DFT results

1. vacancy-ordered double perovskite Cs2TeCl6 (space group Fm-3m), at 1 GPa: DFT (PBEsol) (remark: without LO-TO splitting) ω_max(Γ) 285 cm⁻¹; vs lab value: Cs2TeCl6 (Fm-3m) at ambient pressure: highest zone-centre phonon = 286 cm⁻¹ (powder, Raman)
2. Al4PAs2Sb (space group No. 38): PBE+D3(BJ) directionally averaged hole effective mass (harmonic mean) 0.240 m_e
3. PdCuIn (space group No. 156): DFT (r2SCAN) (remark: doubtful: it includes the strain energy of another functional's geometry) formation energy per atom -0.27 eV atom⁻¹
4. TlCoRhF6 (space group No. 102): DFT (r2SCAN) net magnetization 0.33 μB/atom
5. ScAlO3 (space group No. 167): GW (G0W0 from PBEsol) theoretical E_gap 6.42 eV
6. BaCdF2Cl2 (space group No. 166): HSE06@PBE theoretical E_gap 5.34 eV
7. GeSiS4 (space group No. 82): MACE-MPA-0 (machine-learned potential) c44 22.15 GPa, Hill-averaged Poisson ratio 0.224, aggregate compressional wave velocity VP 4.093 km/s, S-wave velocity of the polycrystalline material 2.441 km/s, Debye temperature from elastic constants 277.8 K
8. Co3Zn2O8 (space group No. 186), +1% biaxial strain in the (0001) plane: vdW-DF-C09 highest spin magnetic moment among all atomic sites 0.631 μB
9. MnFe2Co8Ni (space group No. 35), -1.2% biaxial strain in the (001) plane: MEAM (force field) strain energy 2.430 meV per atom, average of the two in-plane principal stresses (tension taken as positive) -2.938 GPa
10. MgZnO2 (space group Ima2), +2.25% uniaxial strain along [010]: DFT (PBEsol) lattice parameter a 6.474 angstrom, length of lattice vector b 6.571 angstrom, length of lattice vector c 8.969 angstrom, D_calc 4.237 g cm⁻³, average nearest-neighbour interatomic distance 1.973 angstrom, shortest O–X distance (X in the first shell) 1.965 angstrom
11. Pb2BiNbO6 (space group No. 38), -3% biaxial strain in the (010) plane, other dimensions held: RPBE (remark: doubtful: it relaxed to a cell whose proportions differ from the given one's by over 8%) strain energy 10.49 meV per atom, average of the two in-plane principal stresses (tension taken as positive) -3.105 GPa
12. 2H-Ge: GFN1-xTB (tight binding) lowest Γ-point phonon frequency excluding acoustic modes (imaginary reported as negative) 48.75 cm⁻¹
13. GaPSe3 (space group R-3): rev-vdW-DF2 D_calc 4.674 g cm⁻³, average nearest-neighbour interatomic distance 2.342 angstrom, lattice parameter a 6.508 angstrom, length of lattice vector c 19.62 angstrom, ⟨d⟩ from the Ga site to its 6 NNs 2.806 angstrom
14. Cu2ZnSiSe4 (space group No. 121): DFT (LDA) directionally averaged hole effective mass (harmonic mean) 0.182 m_e
15. RePdAs (space group No. 157): DFT (PBE) (remark: doubtful) density of states N(E) averaged over approximately EF ± 0.2 eV 0.867 states/eV per atom
16. Si5C4Sn (space group No. 160): DFT (PBEsol) lattice parameter a 3.349 angstrom, length of lattice vector c 42.76 angstrom, D_calc 3.684 g cm⁻³, average nearest-neighbour interatomic distance 1.911 angstrom, shortest Sn–X distance (X in the first shell) 2.128 angstrom, longest center-to-vertex distance in the Sn coordination polyhedron 2.128 angstrom